DFT results

Q: What does PBEsol give for α-GeTe in R3m, no. 160 (pressure: 4.5 GPa)?
A: The unit-cell parameter a is 4.077 Å, the c-axis lattice parameter is 10.08 Å, the mass density is 6.877 g cm⁻³, the mean nearest-neighbour distance is 2.810 Å, the minimum first-shell coordination distance d_min of Ge is 2.810 Å and the longest Ge–X distance (X = first-shell neighbor) is 2.978 Å.
In experiments on GeTe (R3m) at ambient pressure, a = 4.16, c = 10.677 Å (powder XRD). In experiments on GeTe (rhombohedral, R3m) at ambient pressure, the density is 6.18 g/cm³ (300 K).

Q: What does optB88-vdW give for AlBP2 in R3m (+1.6% uniaxial strain along [0001])?
A: The mean atomic volume is 17 Å^3/atom.

Q: What does PBEsol on HSE06 bands+SOC give for scandium gallium nitride (ScGaN2) in R-3m, no. 166 (remark: doubtful)?
A: The electron mobility averaged over all directions at 300 K is 274.7 cm²/(V s), the in-plane (basal) electron mobility at 300 K is 266.1 cm²/(V s), the c-axis component of the electron mobility tensor at 300 K is 291.8 cm²/(V s), the direction-averaged hole drift mobility at 300 K is 115.9 cm²/(V s), the μh,ab (300 K) is 53.60 cm²/(V s) and the μh along c at 300 K is 240.5 cm²/(V s).

Task: estimate the GFN1-xTB (tight binding) result for hexagonal diamond Si in P63/mmc (+2.4% uniaxial strain along [11-20]).
Answer: calculated lowest direct bandgap 0.737 eV
When unstrained Si (Fd-3m) is measured, the smallest direct gap is 3.5 eV (approximate value).

Task: estimate the PET-OMAD-S (machine-learned potential) result for indium fluoride (InF3) in R-3c, no. 167 (remark: without LO-TO splitting).
Answer: top zone-centre optical mode 585 1/cm

Task: estimate the PBEsol result for AlB2P2As in I-4m2, no. 119.
Answer: lowest optical-branch frequency at the BZ center (negative for an imaginary mode) 143.0 1/cm, lattice thermal conductivity (κxx + κyy + κzz)/3 at 300 K 113.4 W/m·K, lattice thermal conductivity perpendicular to the c axis at 300 K 136.7 W/m·K and Tr(κL)/3 at 300 K with zero isotopic mass variance 115.6 W/m·K

Task: estimate the r2SCAN result for TiHfCP in P4/mmm, no. 123.
Answer: lowest optical-branch frequency at the BZ center (negative for an imaginary mode) -117.0 1/cm

Q: What does PBE give for TaAs in P-6m2 (remark: doubtful)?
A: The unscreened plasma energy in the basal plane is 1.574 eV.

Q: What does GW (G₀W₀@PBE) give for antifluorite K2S (pressure: 6 GPa)?
A: The calculated lowest direct bandgap is 5.194 eV.

Q: What does PBEsol give for gallium aluminum nitride (GaAl2N3) in P3m1, no. 156?
A: The θD^el is 776.2 K.

Q: What does PBEsol give for magnesium mercury sulfide (MgHgS2) in P-4m2, no. 115 (-2% (001) biaxial strain)?
A: The speed of sound (longitudinal, polycrystalline) is 4.034 km s⁻¹, the aggregate shear-wave velocity VS is 1.758 km s⁻¹ and the θD^el is 205.9 K.

Q: What does PET-OMAD-S (machine-learned potential) give for ZrNbC2 in P4/mmm?
A: The compression modulus is 248 GPa.

Task: estimate the PBEsol result for RuCu2Al in F-43m.
Answer: mass density 8.536 g cm⁻³, mean nearest-neighbour distance 2.526 Å, unit-cell parameter a 5.834 Å and mean Ru-site bond distance (CN = 8) 2.526 Å

Q: What does PET-OMat-S (machine-learned potential) give for InGa2P2As in P3m1, no. 156?
A: The compression modulus is 63 GPa.

Q: What does PET-OMat-S (machine-learned potential) give for yttrium lithium germanide (YLiGe) in P6_3mc, no. 186?
A: The Hill shear modulus is 53.01 GPa, the polycrystalline Young's modulus (Hill) is 123.8 GPa, the C11 is 134.6 GPa, the C12 is 26.24 GPa, the C13 is 32.11 GPa and the C33 is 109.8 GPa.

Q: What does PBE+D3 give for MgGeN2 in P3m1, no. 156?
A: The mean atomic volume is 12 Å^3/atom.

Task: estimate the r2SCAN result for nickel silicide (Ni3Si) in Pm-3m, no. 221.
Answer: mean atomic volume 10 Å^3/atom

Q: What does PET-OMat-S (machine-learned potential) give for beta-Mg3As2 in P-3m1, no. 164 (remark: doubtful)?
A: The lattice thermal conductivity (κxx + κyy + κzz)/3 at 300 K is 1.587 W/m·K, the lattice thermal conductivity perpendicular to the c axis at 300 K is 1.536 W/m·K, the c-axis lattice thermal conductivity at 300 K is 1.689 W/m·K and the Tr(κL)/3 at 300 K with zero isotopic mass variance is 1.596 W/m·K.

Task: estimate the LDA result for O3-NaRhO2 in R-3m, no. 166 (remark: doubtful).
Answer: electron effective mass 0.86 mₑ

Task: estimate the LDA result for epsilon-Ti2N in P4_2/mnm, no. 136 (+0.8% uniaxial strain parallel to [110]).
Answer: DOS near EF (about ±0.2 eV) 0.475 states/eV per atom, strain energy per atom 0.852 meV atom⁻¹ and stress along the uniaxial loading direction (positive for tension) 3.197 GPa

Q: What does PET-OMAD-S (machine-learned potential) give for Ti2Pt2GeSi in P-4m2, no. 115 (remark: without LO-TO splitting)?
A: The top zone-centre optical mode is 342 1/cm.

Q: What does PBE+D3 give for magnesium zinc selenide (MgZnSe2) in Cm, no. 8?
A: The electron effective mass is 0.15 mₑ.

Task: estimate the PET-OMAD-S+D3(BJ) (machine-learned potential) result for ZnSiN2 in P3m1 (at 3 GPa).
Answer: lattice thermal conductivity (κxx + κyy + κzz)/3 at 300 K 62.71 W/m·K, lattice thermal conductivity perpendicular to the c axis at 300 K 70.34 W/m·K, c-axis lattice thermal conductivity at 300 K 47.45 W/m·K and Tr(κL)/3 at 300 K with zero isotopic mass variance 72.91 W/m·K

Task: estimate the r2SCAN result for lithium iodide (LiI) in Fm-3m, no. 225.
Answer: calculated bandgap 5.3 eV
Measurements on it find a band gap of 5.9 eV.